[DFT (r2SCAN)] YCr₂Mn₁₀ (No. 63): zz component of the Y electric-field-gradient tensor in its principal axis system = 1.08 ×10²¹ V/m², quadrupole asymmetry parameter for yttrium = 0.03, zz component of the Cr electric-field-gradient tensor in its principal axis system = 1.93 ×10²¹ V/m², quadrupole asymmetry parameter for chromium = 0.47, absolute value of eQV_zz/h at the chromium nucleus = 6.99 MHz, highest nuclear quadrupole resonance frequency of chromium = 3.62 MHz
[r²SCAN+U shifted to the HSE06 gap] MgFeNpO₆ (No. 163): long-wavelength index of refraction = 2.37, high-frequency dielectric constant = 5.62, optical constant n at 589 nm = 2.52, static electronic birefringence = 0.099, double refraction for 589 nm light = 0.109, direct absorption onset at α = 1 μm⁻¹ = 2.70 eV
[r²SCAN+rVV10] Cs2AgYI6 (Fm-3m): I 5p-band center vs. VBM (occupied states) = -1.45 eV
[hybrid DFT (HSE06)] MnCr₂WO₈ (No. 65): size of the largest magnetic moment inside any manganese atomic sphere = 2.62 μB, size of the largest magnetic moment inside any chromium atomic sphere = 2.36 μB
[DFT (r2SCAN)] Cr₂Ni₉Ge (No. 123): hyperbolic spectral bandwidth Δ(ħω) = 0.00 eV, mean ε2 over 800–2500 nm (interband only, no Drude term) = 54
[DFT (r2SCAN)] Sr₃Cu₉Si₂ (No. 71): reflectance at a wavelength of 450 nm = 46 %, reflectance at a wavelength of 550 nm = 56 %, reflectance at a wavelength of 633 nm = 59 %, reflectance at a wavelength of 650 nm = 60 %
[r²SCAN + SOC] GeS (No. 136): electronic band gap at the r2SCAN+SOC level = 0.20 eV [experiment: GeS (Pnma): band gap = 1.59 eV (single crystal, room-temperature absorption)]
[r²SCAN+rVV10] Ba₂InSbP (No. 11): atomic volume = 36 Å³/atom
[DFT (r2SCAN)] Bi2MgO5 (Pbca): average volume of bismuth atoms by Bader partitioning = 16.3 Å3, average volume of magnesium atoms by Bader partitioning = 5.1 Å3, average volume of oxygen atoms by Bader partitioning = 14.8 Å3
[DFT (r2SCAN)] Sr₃Ga₂SbO₉ (No. 164): density of electronic states at ε_F = 0.22 per eV per atom
[r²SCAN+rVV10] C₁₅H₁₅NO₅ (No. 2): average volume of carbon atoms by Bader partitioning = 9.5 Å3, average volume of hydrogen atoms by Bader partitioning = 4.7 Å3, average volume of oxygen atoms by Bader partitioning = 16.3 Å3, average volume of nitrogen atoms by Bader partitioning = 13.1 Å3
[DFT (r2SCAN)] Na₂ZnO₂ (No. 14): elastic constant C11 = 96.1 GPa, elastic constant C12 = 42.0 GPa, elastic constant C13 = 46.7 GPa, elastic constant C22 = 131 GPa, elastic constant C23 = 50.2 GPa, elastic constant C33 = 110 GPa
[DFT (r2SCAN)] Mg₃Rh₂Cu (No. 65): E_form = -0.4 eV per atom
[DFT (r2SCAN)] CoNi₁₄Rh (No. 38): saturation magnetization = 0.88 T, spin polarisation P(E_F) = -75 %
[DFT (r2SCAN)] BaSbO(BO₃) (No. 62): absolute value of eQV_zz/h at the antimony nucleus = 642 MHz, highest nuclear quadrupole resonance frequency of antimony = 188 MHz, zz component of the B electric-field-gradient tensor in its principal axis system = 2.64 ×10²¹ V/m², quadrupole asymmetry parameter for boron = 0.00, absolute value of eQV_zz/h at the boron nucleus = 2.59 MHz, highest nuclear quadrupole resonance frequency of boron = 1.29 MHz
[DFT (r2SCAN)] ZrAg₄ (No. 87): Zr 4d projected DOS at the Fermi level (states/eV per Zr atom) = 1.16, Ag 4d projected DOS at the Fermi level (states/eV per Ag atom) = 0.054